{"formula": "N5Nb2Ta", "sg": "Cmc2_1", "xc": "MACE-MPA-0 (machine-learned potential)", "volume [Å³/atom]": 13}
{"formula": "hexagonal antiperovskite Ba3NSb", "xc": "PET-OMAD-S (machine-learned potential)", "volume [Å³/atom]": 32}
{"formula": "InN6Sc2Y3", "sg": "P2/m", "xc": "MACE-MPA-0+D3(BJ) (machine-learned potential)", "volume [Å³/atom]": 13}
{"formula": "ordered Ge1.5Sn1.5N4", "sg": "P-6", "xc": "GGA-PBEsol", "volume [Å³/atom]": 14}
{"formula": "Cl4LaLu3O4", "sg": "I4mm", "xc": "GGA-PBE", "remark": "doubtful", "volume [Å³/atom]": 19}
{"formula": "thortveitite-type cadmium diarsenate", "experiment": "volume 13.55 Å³/atom (293 K, diffraction)", "xc": "GGA-PBE", "volume [Å³/atom]": 14}
{"formula": "CGeSi2", "sg": "P-4m2", "xc": "GGA-PBE", "volume [Å³/atom]": 15}
{"formula": "SnGe2Te3", "sg": "Cm", "xc": "GGA-PBEsol", "volume [Å³/atom]": 28}
{"formula": "TiMoC", "sg": "P3m1", "xc": "PET-OMat-S (machine-learned potential)", "volume [Å³/atom]": 13}
{"formula": "Al2B3N2P3", "sg": "Cm", "xc": "GGA-PBEsol", "volume [Å³/atom]": 12}
{"formula": "BaSnS2", "sg": "P21/c", "experiment": "volume 28.57 Å³/atom (diffraction)", "xc": "PET-OMat-S (machine-learned potential)", "volume [Å³/atom]": 31}
{"formula": "HfN6NbTi2Zr2", "sg": "Amm2", "xc": "RPBE", "volume [Å³/atom]": 11}